- InGaN2 [Amm2, #38], substitutional Ge on the In site (Ge_In) (site 2 of 3), site fraction 1/8: DFT (PBEsol) calculated maximum gap around the Fermi energy 0.343 eV, calculated E_gap (HOMO-LUMO) 0.000 eV; vs experiment: In0.5Ga0.5N (alloy, wurtzite, P63mc): band gap = 1.75 eV (film, 295 K, optical absorption)
- thallous nitrite [P3121, #152]: DFT-LDA electron effective mass m* 1.01 m_e